[r²SCAN] Ba2 Co1 O6 W1 (space group No. 225), antimony replacing cobalt (SbCo), site fraction 1/4: density of states within about 0.4 eV of the Fermi level = 0.229 states/eV per atom, spin polarisation near the Fermi level = -89.30 %, net spin moment of the cell = 7.771 μB, largest spin moment on one atom = 2.492 μB
[PBEsol] Al6 Co2 Ni3 Ru1 (space group No. 25), neutral nickel vacancy defect (VNi) (next to 8 Al, 2 Co, 3 Ni and 1 Ru), supercell of 24 atoms: density of states within about 0.4 eV of the Fermi level = 0.461 states/eV per atom
[r2SCAN+SOC] Cu4 Ga6 Y1 (space group No. 187), silicon replacing gallium (SiGa) (12-fold site), 8.33% Si doping: density of states within about 0.4 eV of the Fermi level = 0.286 states/eV per atom
[PET-OMat-S (machine-learned potential)] CdZnSeTe (space group I212121), Sb substituting for Se (site 2 of 2), 1 in 8: substitution energy = 1.71 eV
[r²SCAN] Ag1 Al12 Cu1 Pt2 Ru2 (space group No. 107): volume = 17.2 Å³ per atom
[HSE06] Sr2ZrAlO6 (space group I4/mmm), N substituting for O, 1 in 18: density of states within about 0.4 eV of the Fermi level = 0.140 states/eV per atom
[r2SCAN+D3(BJ)-ATM] MgLa3Pt2AuIn2 (space group Amm2), Hg substituting for In, 1 in 8: density of states within about 0.4 eV of the Fermi level = 0.611 states/eV per atom
[PBEsol] Fe2 Ir1 (space group No. 12), (100) slab, 16.7 Å thick: work function = 4.65 eV
[HSE06] Br6 Na1 Rb2 Rh1, slab cut parallel to the (101̄0) plane, thickness t ≈ 13 Å (ordered-cell indices): calculated smallest direct gap = 3.211 eV
[r2SCAN+D3(BJ)] Ti2AlN (space group P63/mmc), Na substituting for Ti, 1 in 16: substitution energy = 3.44 eV
[optPBE-vdW] S8 Sn2 Ta1 Ti1 (space group No. 10): volume = 22.8 Å³ per atom
[r2SCAN+D3(BJ)-ATM] Al7 As3 P2 Sb2 (space group No. 160), neutral arsenic vacancy defect (VAs) (site 3 of 3), 56-atom supercell, referenced to the pure elements: defect formation energy = 4.50 eV
[PBE0] Ir1 O6 Sr4 (space group No. 167), arsenic replacing oxygen (AsO), site fraction 1/24 (remark: doubtful): calculated widest gap near the Fermi level = 1.766 eV, calculated gap between filled and empty levels = 1.766 eV
[LDA] ordered Hf₀.₅Zr₀.₅SnS₄ (space group No. 10) (remark: doubtful: it includes the strain energy of another functional's geometry): energy of formation = -1.03 eV per atom
[PBEsol] Au1 Pt2 Sr4 (space group No. 166), gallium replacing platinum (GaPt), 12.5% Ga doping: density of states within about 0.4 eV of the Fermi level = 0.566 states/eV per atom
[HSE06] Au8 Bi1 Cu4 (space group No. 12), cadmium replacing gold (CdAu) (14-fold site), site fraction 1/16: substitution energy = -0.48 eV
[r2SCAN+SOC] Al1 Hf1 Ir2 Sr1 (space group No. 119), neutral iridium vacancy defect (VIr), supercell of 25 atoms: density of states within about 0.4 eV of the Fermi level = 0.524 states/eV per atom
[HSE06] O6 Ru2 Sr1 (space group No. 162), indium replacing ruthenium (InRu), 16.7% In doping: calculated widest gap near the Fermi level = 0.876 eV, calculated gap between filled and empty levels = 0.000 eV, net spin moment of the cell = 1 μB, largest spin moment on one atom = 1.969 μB [observed: undoped O6 Ru2 Sr1 (P-31m): band gap = 0.4 eV (single crystal, 10 K, Ru L3 RIXS)]
[HSE06] Ir1 Pd1 Si2 (space group No. 11), (010) slab, 3.5 Å thick: density of states within about 0.2 eV of the Fermi level = 0.329 states/eV per atom
[HSE06] S2 Ta1 (space group No. 166), platinum replacing tantalum (PtTa), 25% Pt doping: density of states within about 0.4 eV of the Fermi level = 0.323 states/eV per atom
[PBEsol] MgNi6In5 (space group C2/m): bulk modulus = 130 GPa
[PBEsol] Ni1 Pt1 (space group No. 10): volume = 12.9 Å³ per atom
[r²SCAN] Al3 Mg1 Rh4 (space group No. 123), neutral rhodium-on-aluminum antisite defect (RhAl) (site 2 of 3), 32-atom supercell, referenced to the pure elements: defect formation energy = 3.51 eV
[r²SCAN] Ca2 Ge1 P2 (space group No. 36), neutral phosphorus-on-germanium antisite defect (PGe), supercell of 30 atoms: mean outward shift of the defect site's first shell of neighbours = -0.114 Å, largest shift of a host atom = 0.193 Å
[PBEsol] ordered Cd₀.₂₅Zn₀.₇₅S₀.₇₅Se₀.₂₅ (space group No. 38), neutral zinc-on-cadmium antisite defect (ZnCd), 32-atom supercell, referenced to the pure elements: defect formation energy = -0.56 eV
[MVS] MgSe (space group P42/mnm), As substituting for Se, 1 in 16: net spin moment of the cell = 0.992 μB, largest spin moment on one atom = 0.356 μB
[LDA] Al1 Ba1 H1 Sn1 (space group No. 156), (112̄0) slab, 9.1 Å thick: electron affinity = 3.62 eV
[HSE06] ordered Hg₀.₂₅Zn₀.₇₅S (space group No. 160), neutral mercury-on-zinc antisite defect (HgZn) (site 2 of 6), 48-atom supercell, referenced to the pure elements: defect formation energy = 1.49 eV
[r²SCAN] ordered Mg₀.₅Zn₀.₅Ag (space group No. 225), (110) slab, 4.5 Å thick: surface energy = 0.89 J/m²
[HSE06] Zr2Hf4SeS (space group Amm2): density of states within about 0.4 eV of the Fermi level = 0.434 states/eV per atom, shear modulus (Hill average) = 64.43 GPa, Young's modulus (Hill average) = 165.7 GPa, highest zone-centre vibration of the computed cell = 284.8 cm⁻¹, Poisson's ratio (Hill average) = 0.286, longitudinal speed of sound in a polycrystal = 4.488 km/s
[PBEsol+U] Cs2CoSiO4 (space group Cmc21), V substituting for Si, 1 in 4: net spin moment of the cell = 11 μB, largest spin moment on one atom = 2.721 μB
[v2-sregTM] MnAsSe, (001) film, about 8 Å thick (on the ordered crystal's own axes), with Bi for the outermost As (remark: doubtful): net moment = 0.67 μB per atom